Formula & Symmetry & Case & Functional & Remark & Total magnetic moment per atom [μ_B/atom] & expt. \\
\hline
NiPdPtFe & Pmmm & +1.5% (010) biaxial strain & DFT-LDA & - & 1.13 & - \\
CaFe$_2$O$_4$ (calcium ferrite) & I4$_1$/amd & - & MS2 & - & 0.00 & - \\
Li$_2$AuTi & P4/mmm & keeping the TiAuCu$_2$ lattice & GGA-PBE & - & 0.33 & - \\
alpha-manganese sulfide & - & - & revPBE & not the ground state & 2.26 & - \\
V$_3$TiO$_8$ & Cm & -2.4% (001) biaxial strain & r²SCAN & - & 0.25 & - \\
VOTe & Cmmm & keeping the TaOTe lattice & GGA-PBEsol & - & 0.46 & - \\
calcite-type vanadium borate & - & ferromagnetically ordered & optB86b-vdW & - & 0.40 & VBO3 (R-3c): net moment 0.362 μB/atom (from static magnetisation) \\
CoCdTe$_2$ & P$\bar{4}$m2 & - & GGA-PBE & - & 0.00 & - \\
NiBrI & R3m & +3% biaxial strain in the (0001) plane & PBE+D3(BJ) & - & 0.00 & - \\
tau-MnAl & P4/mmm & on the lattice of MnGa & GGA-PBE & - & 1.21 & - \\
Ni$_9$FeMn$_2$ & P4/mmm & - & WC & - & 1.24 & - \\
MnSbO$_3$ & C2/m & - & r²SCAN & - & 0.80 & - \\
Mn$_6$ZrGe$_6$ & P6/mmm & - & GGA-PBE & - & 0.93 & - \\
AlFe$_2$W & Fm$\bar{3}$m & keeping the NbFe$_2$Al lattice & GGA-PBE & - & 0.23 & - \\
Hf2VO6 & P-3m1 & - & HSE03 & - & 0.11 & - \\
AgCo & Cmmm & - & WC & - & 0.88 & - \\
Ru$_2$CaSrO$_6$ & P4/mmm & - & SCAN & - & 0.41 & - \\
Ni$_2$CoFe$_2$ & R$\bar{3}$m & - & GGA-PBEsol & - & 1.54 & - \\
NiMnInAl & P4/mmm & +3% (001) biaxial strain & WC & - & 0.70 & - \\
HfZr2VS8 & Amm2 & - & r2SCAN+rVV10 & - & 0.08 & - \\
Al$_4$Ni$_{15}$Sb & P4/mmm & - & GGA-PBE & - & 0.00 & - \\
LaGdO2Se & P3m1 & on the lattice of LaGdO2S & GGA-PBE & - & 1.40 & - \\
Co$_4$Fe$_2$SbSi & R$\bar{3}$m & - & PW91 & - & 1.20 & - \\
Co$_4$N (tetracobalt nitride) & Pm$\bar{3}$m & [111] axis strained uniaxially by +0.8% & DFT-LDA & - & 1.20 & - \\
Zn4InMnO7 & P63/mmc & - & r²SCAN & - & 0.31 & - \\
In3Mn2FeO9 & Cmc21 & - & PBE+U & - & 0.00 & - \\
Al$_2$CoTi & P3m1 & - & GGA-PBE & - & 0.14 & - \\
MnO2 & Fd-3m & - & PW91 & - & 1.00 & - \\
Ru$_4$LaGdSi$_4$ & Cmmm & +1% (010) biaxial strain, out-of-plane dimension fixed & GGA-PBEsol & - & 0.71 & - \\
ordered Cr$_2$S$_{1.5}$Se$_{1.5}$ & R3 & [0001] axis strained uniaxially by +1.6% & r²SCAN & - & 0.00 & - \\
Cr$_6$Na$_3$O$_{13}$ & C2/m & - & r²SCAN & - & 0.59 & - \\
Nd2CuO4 & Fmmm & - & GGA-PBEsol & - & 0.00 & - \\